According to GGA-PBEsol, tetragonal diindium pentatelluride (In2Te5) (I4/m) (remark: doubtful: two programs disagree under PBEsol) has a mean lattice thermal conductivity at 300 K of 1.525 W/(m K), a lattice thermal conductivity across the c axis at 300 K of 1.392 W/(m K), a lattice thermal conductivity along the c axis at 300 K of 1.790 W/(m K) and a mean lattice thermal conductivity at 300 K with a single isotope of each element of 1.539 W/(m K). When In2Te5 (C2/c) is measured, the thermal conductivity is 0.411 W/(m K) (along c, 300 K, less the electrons' part, PPMS two-probe thermal transport) and the thermal conductivity is 0.916 W/(m K) (in the basal plane, 300 K, less the electrons' part, PPMS two-probe thermal transport).
According to PET-OMat-S (machine-learned potential), trigonal MgCd5Se4Te2 (P3m1) has a mean lattice thermal conductivity at 300 K of 2.720 W/(m K), a lattice thermal conductivity across the c axis at 300 K of 2.984 W/(m K), a lattice thermal conductivity along the c axis at 300 K of 2.191 W/(m K) and a mean lattice thermal conductivity at 300 K with a single isotope of each element of 2.764 W/(m K).
At the GGA-PBEsol level, monoclinic ScIn2Cu3O6 (C2/m) (remark: doubtful: differences from other cells or methods may come from unequal k-meshes, smearings or other settings) shows a mean lattice thermal conductivity at 300 K of 14.43 W/(m K) and a mean lattice thermal conductivity at 300 K with a single isotope of each element of 14.59 W/(m K).
According to r2SCAN meta-GGA, tetragonal AlMg2NaS4 (I-42m) has a mean lattice thermal conductivity at 300 K of 7.721 W/(m K), a lattice thermal conductivity across the c axis at 300 K of 8.009 W/(m K), a lattice thermal conductivity along the c axis at 300 K of 7.147 W/(m K) and a mean lattice thermal conductivity at 300 K with a single isotope of each element of 7.806 W/(m K).
At the PET-OMat-S (machine-learned potential) level, InAl2N3 (P-3m1) (+1% uniaxial strain along [1-100]) shows a mean lattice thermal conductivity at 300 K of 9.120 W/(m K), a lattice thermal conductivity across the c axis at 300 K of 9.754 W/(m K), a lattice thermal conductivity along the c axis at 300 K of 7.851 W/(m K) and a mean lattice thermal conductivity at 300 K with a single isotope of each element of 9.125 W/(m K).
According to GGA-PBEsol, BeHg3Te4 (P-43m) (remark: doubtful) has a mean lattice thermal conductivity at 300 K of 1.565 W/(m K) and a mean lattice thermal conductivity at 300 K with a single isotope of each element of 1.571 W/(m K).
At the PET-OMat-S (machine-learned potential) level, LaBiO3 (R-3) shows a mean lattice thermal conductivity at 300 K of 1.970 W/(m K), a lattice thermal conductivity across the c axis at 300 K of 2.068 W/(m K), a lattice thermal conductivity along the c axis at 300 K of 1.772 W/(m K) and a mean lattice thermal conductivity at 300 K with a single isotope of each element of 1.970 W/(m K).
At the GGA-PBEsol level, cubic Al4PN3 (P-43m) (remark: doubtful) shows a mean lattice thermal conductivity at 300 K of 62.96 W/(m K) and a mean lattice thermal conductivity at 300 K with a single isotope of each element of 62.98 W/(m K).
According to PET-MAD-S 1.6 (machine-learned potential), InAl2P2As (P3m1) (+4.5% biaxial strain in the (10-10) plane) has a mean lattice thermal conductivity at 300 K of 20.64 W/(m K), a lattice thermal conductivity across the c axis at 300 K of 25.81 W/(m K), a lattice thermal conductivity along the c axis at 300 K of 10.28 W/(m K) and a mean lattice thermal conductivity at 300 K with a single isotope of each element of 20.66 W/(m K).
At the PET-OMat-S (machine-learned potential) level, InGaSbAs (Pmc21) (remark: metallic, and in good metals electrons carry most of the heat; the lattice part leaves out scattering by electrons, so may be too high) shows a mean lattice thermal conductivity at 300 K of 9.862 W/(m K) and a mean lattice thermal conductivity at 300 K with a single isotope of each element of 9.919 W/(m K).
According to PET-OMAD-S (machine-learned potential), rhombohedral Ga2Sc3N5 (R-3m) has a mean lattice thermal conductivity at 300 K of 8.937 W/(m K), a lattice thermal conductivity across the c axis at 300 K of 10.21 W/(m K), a lattice thermal conductivity along the c axis at 300 K of 6.392 W/(m K) and a mean lattice thermal conductivity at 300 K with a single isotope of each element of 8.983 W/(m K).
According to PET-MAD-S 1.6 (machine-learned potential), RuNbSb half-Heusler has a mean lattice thermal conductivity at 300 K of 17.17 W/(m K) and a mean lattice thermal conductivity at 300 K with a single isotope of each element of 17.59 W/(m K).